Simulation summary

crystal & symmetry & case & method & result \\
\hline
Mn5As3 & Imm2 & (031) surface & r2SCAN meta-GGA & surface energy 0.6 J m-2 \\
Zr$_2$VW$_2$ReO$_{16}$ & #2 & (001) surface plane & r²SCAN+rVV10 & χ (semilocal DFT) 5.67 eV; semilocal IP 8.35 eV \\
Sm$_9$Si$_2$As$_8$ & #166 & element: Si & r2SCAN meta-GGA & specific surface energy of the easiest face in its most favourable termination 0.72 J m-2; Φ (lowest-energy face, lowest-energy termination) 3.90 eV; plan-view Si share of the lowest-surface-energy plane 11 % \\
CuZn$_6$Be$_6$SnS$_{14}$ & #146 & - & r²SCANh & V/N 18 Å3/atom \\
Ca$_2$AsI & #166 & - & HSE06 hybrid DFT & theoretical smallest direct band-gap energy E$_g$,dir 2.56 eV \\
Cu$_2$Cd$_3$Ge$_4$S$_{12}$ & #82 & $\mathrm{Vac_{S}}$ center & the study of a defect in HSE06 (on r²SCAN's structures) & HSE06 donor ionization energy 1.73 eV; depth of the deepest anion vacancy level from the nearest band edge (HSE06) 0.74 eV \\
ZrNi$_4$In & #216 & (111) surface plane & RPBE & energy of nitrogen adsorption with the revised Perdew–Burke–Ernzerhof (RPBE) functional -0.39 eV; energy of oxygen adsorption with the revised Perdew–Burke–Ernzerhof (RPBE) functional -0.36 eV; DFT-RPBE ΔΔE_ads(N − O) -0.03 eV \\
ThTiO$_4$ & #88 & $\mathrm{Vac_{O}}^{0}$ center, O-rich chemical potentials & r2SCAN meta-GGA & formation energy 6.5 eV \\
NiCu$_2$Al$_3$ & #160 & - & r2SCAN meta-GGA & crystallographic density D$_x$ 5.41 g/cm3; energy relative to competing phases 90 meV per atom; cohesive energy 4.19 eV per atom; total density of states (TDOS) at E$_F$ 0.30 per eV per atom \\
KCaNi$_4$P$_4$ & #123 & - & r2SCAN meta-GGA & total magnetic moment per atom 0.0 μB/atom \\
SrCaO$_2$ & #122 & - & a hybrid's calculation of manganese's light (HSE06 ΔSCF on r²SCAN+U's structure, scaled to measurement) & emission energy E$_{em}$ of Mn²⁺ 2.31 eV \\
NaScSe$_2$ & #166 & - & r2SCAN meta-GGA & crystallographic density D$_x$ 4.10 g/cm3; energy relative to competing phases -138 meV per atom; cohesive energy 4.39 eV per atom \\
CsCoGa$_4$Sb$_2$ & #123 & - & r2SCAN meta-GGA & bulk modulus B$_0$ 42 GPa \\
CaPbMgI$_6$ & #149 & - & r²SCAN+rVV10 & V/N 39 Å3/atom \\
LiPb$_3$SiSe$_4$Br$_3$ & #173 & $\mathrm{As_{Se}}$ center & r2SCAN meta-GGA & acceptor-related photoluminescence bandwidth (room temperature) 0.35 eV \\
Mn$_2$Fe$_3$Si$_3$ & #63 & - & r2SCAN meta-GGA & crystallographic density D$_x$ 6.31 g/cm3; energy relative to competing phases 3 meV per atom; cohesive energy 4.64 eV per atom; total density of states (TDOS) at E$_F$ 0.46 per eV per atom \\